First-principles data

| Formula | Symmetry | Functional | Remark | Atomic volume [Å^3/atom] | experiment |
|---|---|---|---|---|---|
| Sn3S5Se | P31m | HSE06+D3 | - | 24.0 | - |
| ZnPt2ScLa | I-4m2 | PET-OMAD-S (machine-learned potential) | - | 20.4 | - |
| L12 PdCu3 | Pm-3m | DFT-PBEsol | - | 12.2 | volume = 12.56 Å³/atom (diffraction) |
| ordered Ta0.25Nb0.75W | I4mm | DFT (r2SCAN) | - | 16.9 | - |
| Al2GaRhSc3Ge2 | Amm2 | HSE12 | - | 17.2 | - |
| Pd2BaGe | R-3m | DFT-PBEsol | - | 22.8 | - |
| GeC | P42/mnm | N12 | - | 12.3 | - |
| Pt2IrNb3 | P4/mmm | PET-OMAD-S (machine-learned potential) | - | 15.7 | - |
| Ni2Pd6Fe7Mn | C2 | DFT-PBEsol | - | 12.7 | - |
| Zn2HgMgTeSe3 | Cm | PET-OMat-S+D3(BJ) (machine-learned potential) | - | 26.4 | - |
| CrCs3F6 | Fm-3m | DFT-PBEsol | - | 20.4 | - |
| Ni2MoTi3 | P4/mmm | PET-OMat-S (machine-learned potential) | - | 14.4 | - |
| NbMo3 | Immm | DFT-PBEsol | - | 15.8 | - |
| ordered Ca4Mg2.5Zn0.5 | Cmmm | DFT (r2SCAN) | - | 32.3 | - |
| Mg2Zn3S5 | Imm2 | r²SCAN+D4 | - | 20.5 | - |
| ordered Zr0.75Ti0.25S2 | R-3m | MACE-MPA-0+D3(BJ) (machine-learned potential) | - | 21.9 | - |
| CoSi | C2/m | DFT (r2SCAN) | - | 11.5 | - |
| Fe3MnHf4 | P4/mmm | DFT (r2SCAN) | - | 15.3 | - |
| TiCu2F8 | P-3m1 | mBEEF | - | 12.1 | - |
| Sc4As2SbSe | P2/m | DFT-PBEsol | - | 21.0 | - |
| stannite Cu2HgSnSe4 | I-42m | MACE-MPA-0 (machine-learned potential) | - | 25.5 | volume = 24.25 Å³/atom (diffraction) |
| RhNi3Ta2 | Amm2 | DFT-PBEsol | - | 13.4 | - |
| Sn2Mg2Sr | P4/nmm | PET-OMAD-S (machine-learned potential) | - | 27.3 | - |
| Ti4N4SO | Cm | SevenNet-0 (machine-learned potential) | - | 17.2 | - |
| IrCo4Al5 | Cmmm | DFT (r2SCAN) | - | 11.8 | - |
| Os2W3Cr3S8 | P1 | hybrid DFT (HSE06) | - | 15.1 | - |
| Pd3Ni2Co5Fe2 | C2/m | DFT-PBEsol | - | 11.7 | - |
| Al3Zn | P4/mmm | PET-OMat-S (machine-learned potential) | - | 16.2 | - |
| Au3AgY2Mg2 | I4mm | DFT-PBEsol | - | 20.1 | - |
| NiMnPd6S8 | P2/m | MACE-MPA-0 (machine-learned potential) | - | 17.8 | - |
| FeRhCaAsP | C2 | DFT (r2SCAN) | doubtful: it relaxed to a cell whose proportions differ from the given one's by over 8% | 16.9 | - |
| Zn2AgY3 | P4/mmm | DFT (LDA) | - | 21.3 | - |